{"compound": "AlGa₅P₄Sb₂", "space_group": "P3m1", "method": "PET-OMAD-S (machine-learned potential)", "V/N [Å3/atom]": 22.7}
{"compound": "Ag₅FCl₄", "space_group": "I4/mmm", "system": "+2.4% biaxial strain in the (001) plane", "method": "r2SCAN", "V/N [Å3/atom]": 21.9}
{"compound": "stannite SnCdCu₂Te₄", "system": "+2% uniaxial strain along [110]", "method": "CHGNet 0.3.0 (machine-learned potential)", "V/N [Å3/atom]": 31.2}
{"compound": "IrCr2PO8", "space_group": "Cmmm", "method": "MACE-MPA-0 (machine-learned potential)", "V/N [Å3/atom]": 9.8}
{"compound": "rubidium cobalt sulfide RbCoS₂", "space_group": "R3̄m", "method": "PBEsol", "V/N [Å3/atom]": 18.6}
{"compound": "intermetallic NbMo", "space_group": "Cmmm", "method": "PET-OMAD-S (machine-learned potential)", "V/N [Å3/atom]": 16.3}
{"compound": "La2NiAuGe4", "space_group": "Amm2", "method": "SevenNet-0 (machine-learned potential)", "V/N [Å3/atom]": 21.0}
{"compound": "MgIn2Te4", "space_group": "I422", "system": "at 4 GPa", "method": "PBEsol+D3", "V/N [Å3/atom]": 27.8}
{"compound": "intermetallic Ag₇Cd", "space_group": "Fmmm", "method": "LDA", "V/N [Å3/atom]": 16.3}
{"compound": "TiPbAs₂O₈", "space_group": "C2/m", "system": "+1.5% biaxial strain in the (010) plane", "method": "r2SCAN", "V/N [Å3/atom]": 14.4}
{"compound": "ordered Hg₀.₄Zn₀.₆S₀.₄Se₀.₆", "space_group": "Imm2", "method": "PBEsol", "V/N [Å3/atom]": 23.4}
{"compound": "khatyrkite (CuAl₂)", "method": "PET-OMAD-S (machine-learned potential)", "V/N [Å3/atom]": 14.5, "lab value": "volume 14.96 Å³/atom (diffraction)"}
{"compound": "rhombohedral CuLaO₃", "system": "-3% uniaxial strain along [0001]", "method": "BEEF-vdW", "V/N [Å3/atom]": 11.9, "lab value": "unstrained CuLaO3 (R-3c): volume 11.54 Å³/atom (diffraction)"}
{"compound": "Na₄TeO₅", "space_group": "I4", "system": "-0.5% biaxial strain in the (110) plane", "method": "PET-OMAD-S (machine-learned potential)", "V/N [Å3/atom]": 13.0, "lab value": "unstrained Na4TeO5 (P-1): volume 11.88 Å³/atom (diffraction)"}
{"compound": "vanadium tantalum niobium carbide V₂Ta₃Nb₂C₇", "space_group": "R3m", "system": "+1.6% uniaxial strain along [0001]", "method": "PBEsol", "V/N [Å3/atom]": 10.5}
{"compound": "Ca₂CPNIBr", "space_group": "Pm", "method": "MACE-MPA-0 (machine-learned potential)", "V/N [Å3/atom]": 26.9}
{"compound": "Zr5TaGe4", "space_group": "P4/m", "method": "GAM", "V/N [Å3/atom]": 18.7}
{"compound": "lead gallium tantalum oxide Pb₄GaTaO₈", "space_group": "Cmmm", "system": "at 6 GPa", "method": "PET-MAD-S 1.6 (machine-learned potential)", "V/N [Å3/atom]": 13.8}
{"compound": "Sc4IrAg2Zn", "space_group": "R-3m", "method": "PBEsol", "V/N [Å3/atom]": 18.2}
{"compound": "C₉H₆FeO₈", "space_group": "P1̄", "system": "at 1 GPa", "method": "r2SCAN+D3(BJ)", "V/N [Å3/atom]": 10.6, "lab value": "C9H6FeO8 (P-1) at ambient pressure: volume 11.81 Å³/atom (100 K, diffraction)"}
{"compound": "intermetallic Ta₄Ru", "space_group": "I4/m", "method": "r2SCAN", "V/N [Å3/atom]": 17.0}
{"compound": "intermetallic Pt₂Sn₃", "space_group": "R3̄c", "method": "MACE-MPA-0 (machine-learned potential)", "V/N [Å3/atom]": 23.6, "lab value": "Pt2Sn3 (P63/mmc): volume 21.08 Å³/atom (diffraction)"}
{"compound": "AlLaTeSe", "space_group": "Pm", "system": "-0.75% uniaxial strain along [010]", "method": "PET-MAD-S 1.6+D3(BJ) (machine-learned potential)", "V/N [Å3/atom]": 27.3}
{"compound": "Ti₃SnC₂Se₂", "space_group": "P3m1", "method": "N12", "V/N [Å3/atom]": 14.6}